Calculated properties

SiO2 (Fd-3m), +4.5% uniaxial strain along [111]
functional: GGA-PBEsol
mean atomic volume: 17.5 Å³ per atom
measured: unstrained SiO2 (Fd-3m): volume = 15.04 Å³/atom (diffraction)